Simulation summary

When a neutral Si vacancy in TiTaSi2 (space group R-3m) (28-atom cell, from the pure elements) is calculated with PBE, the ΔEf is 1.40 eV.

We ran PBE on a (001)-oriented CrB-type strontium monosilicide surface (space group Cmcm) (12.2 Å film) and found that its WF is 2.85 eV.

We ran PBEsol on a (110)-oriented gamma''-iron mononitride surface (10.3 Å film) (remark: doubtful) and found that its WF is 5.22 eV.

We ran revPBE on NbSiC2 (space group P3m1) and found that its D(E) averaged from about 0.4 eV below to about 0.4 eV above EF is 0.361 states/eV per atom.

We ran HSE06 on the (11-20) surface of HgZnSe2 (space group R3m) (10.4 Å film) and found that its electron affinity χ is 4.31 eV.

When a (100) film of Co4Pd3 (about 10 Å thick ({211} on the underlying cubic axes), with Ir for the outermost Pd) is calculated with LDA, the magnetic moment per atom is 1.16 Bohr magnetons per atom.

We ran PBEsol on the (100) surface of CoNiSi (space group Pnma) (9.8 Å film) and found that its average nearest-neighbor distance is 2.277 Å, its height difference between the highest and lowest nuclei in the film is 8.987 Å and its shortest interatomic distance d_min is 2.235 Å.

When CuAu-ordered InGaP2 (space group P-4m2) is calculated with PBEsol+D3, the computed bandgap energy is 0.99 eV. Experiment gives InGaP2 (phase not stated) a band gap of 1.8 eV.

When Sn substituting for Mo (site 1 of 2) in MoWN2 (space group P-6m2) (11.1% Sn) is calculated with r2SCAN, the average distance from the dopant site to its 6 nearest neighbors is 2.823 Å and the ΔV_atom/V_atom is 7.538 %.

When tetragonal HfNi₄P₂ (space group P4₂/mnm) is calculated with LDA (remark: doubtful: it includes the strain energy of another functional's geometry), the formation energy is -0.88 eV per atom.

When a (110)-oriented rock-salt indium monophosphide surface (9.8 Å film) is calculated with r2SCAN (remark: doubtful: it includes the strain energy of another functional's geometry), the surface energy per unit area is 0.73 J/m^2. Experiment gives InP (F-43m) a surface energy of 0.86 J/m² (single crystal, (110) face, indentation bend fracture).

When a (101̄1)-oriented trigonal CaMg₂Sb₂ surface (space group P3̄m1) (17.7 Å film) is calculated with r2SCAN, the ionization potential (IP) is 5.16 eV.

When a (100)-oriented monoclinic GaAl₂ surface (space group C2/m) (7.0 Å film) is calculated with r2SCAN+D3(BJ) (remark: doubtful), the D(E) averaged from about 0.2 eV below to about 0.2 eV above EF is 0.353 states/eV per atom.

We ran B3LYP on neutral O at an interstitial site in tetragonal PbSi₄Ge₅ (space group I4̄) (30-atom cell) and found that its computed maximum gap around the Fermi energy is 1.364 eV and its computed electronic gap between occupied and empty levels is 1.364 eV.

When a (110)-oriented tetragonal LuTiN₂ surface (space group P4/mmm) (8.9 Å film) is calculated with PBE, the D(E) averaged from about 0.2 eV below to about 0.2 eV above EF is 0.232 states/eV per atom.

When a film with its surfaces parallel to the (0001) planes of Au₂Ag (about 14 Å thick ({111} on the underlying cubic axes)) is calculated with LDA (remark: doubtful), the WF is 5.24 eV.

We ran PBE on a two-dimensional structure of platinum(IV) selenide and found that its length of lattice vector a is 3.745 Å and its thickness between the outermost atoms is 2.623 Å.

We ran PBEsol on a two-dimensional structure of monoclinic GePtS₂Se₂ (space group P2/m) (1 layer) and found that its ionization potential (IP) is 5.97 eV.

We ran PBE+D3(BJ) on a neutral In antisite on the Se site in trigonal In₄Te₂SeS (space group P3m1) (32-atom cell) (remark: doubtful: the moment doesn't fit the electron count, so bands are partly filled on this k-mesh) and found that its total spin moment per cell is 0.557 μB and its largest atomic spin magnetic moment is 0.076 μB.

We ran PBE on tetragonal HfSn₃O₈ (space group I4̄2m) and found that its crystal density is 7.774 g/cm^3, its average nearest-neighbor distance is 2.036 Å, its length of lattice vector a is 5.095 Å, its unit-cell edge length c is 10.90 Å, its mean separation ⟨d⟩ between hafnium and its 4 closest neighbors is 2.098 Å and its mean separation ⟨d⟩ between tin and its 4 closest neighbors is 2.038 Å.

When Sr2CoNiO5 (space group P4/mmm) is calculated with PBE, the formation energy is -1.76 eV per atom.

When the (0001) surface of YbMg2Sb2 (space group P-3m1) (22.2 Å film) is calculated with HSE03 (remark: 4f levels left out), the computed min. direct gap is 2.216 eV.

When monoclinic NiAgAl₂ (space group C2/m) is calculated with EAM (force field) (remark: doubtful: it relaxed to a cell whose proportions differ from the given one's by over 8%), the VRH shear modulus G is 39.53 GPa, the VRH Young's modulus is 106.8 GPa, the Poisson's ratio from the Hill-averaged bulk and shear moduli is 0.351, the longitudinal wave speed cL in a polycrystal is 5.400 km/s, the polycrystalline shear wave velocity is 2.584 km/s and the Debye temperature from elastic wave velocities is 347.3 K.

When a neutral Ag-on-S antisite in LaAgOS (space group P4/nmm) (32-atom cell, from the pure elements) is calculated with PBEsol, the ΔEf is 3.27 eV.

We ran PBEsol on hexagonal LaPd₂Ga₃ (space group P6/mmm) and found that its length of lattice vector a is 5.397 Å and its unit-cell edge length c is 4.264 Å. When LaPd2Ga3 (P6/mmm) is measured, a = 5.444, c = 4.276 Å (diffraction).

We ran PET-MAD-S 1.6 (machine-learned potential) on triclinic In₄Ga₂AsP₂Sb₃ (space group P1) and found that its formation energy is -0.28 eV per atom.

When a two-dimensional structure of monoclinic Y₂Bi₂Se₃Te₃ (space group Cm) (1 layer) is calculated with PBE0@PBE (remark: doubtful), the ionization potential (IP) is 5.95 eV.

We ran HSEsol on a (100)-oriented orthorhombic Ga₃PAsSb surface (space group Imm2) (10.1 Å film) and found that its electron affinity χ is 4.01 eV.

We ran PBE on orthorhombic strontium diiodide (space group Pnma) and found that its length of lattice vector a is 12.57 Å, its unit cell dimension b is 5.035 Å, its unit-cell edge length c is 8.513 Å, its crystal density is 4.208 g/cm^3, its average nearest-neighbor distance is 3.357 Å and its shortest interatomic distance d_min is 3.331 Å. Measurements on it find a = 12.328, b = 4.92, c = 8.384 Å (diffraction, on the paper's own axes). Measurements on SrI2 (Pbca) find a density of 4.54 g/cm³ (288 to 298 K).

We ran optB88-vdW on a (100)-oriented monoclinic AgIn surface (space group C2/m) (11.9 Å film) (remark: doubtful: the cells may differ in a second way, such as a distortion that only some of them made, so their differences needn't come from the stated change) and found that its WF is 4.23 eV.

We ran LDA+U on rhombohedral chromic chloride (space group R3̄) and found that its largest atomic spin magnetic moment is 3.085 μB. As measured, it has an ordered moment of 2.86 μB (for Cr, at 5.5 K, by neutron diffraction, on a single crystal).

We ran AM05 on tetragonal lutetium nickel borocarbide (space group I4/mmm) (remark: doubtful: it includes the strain energy of another functional's geometry) and found that its formation energy is -0.54 eV per atom.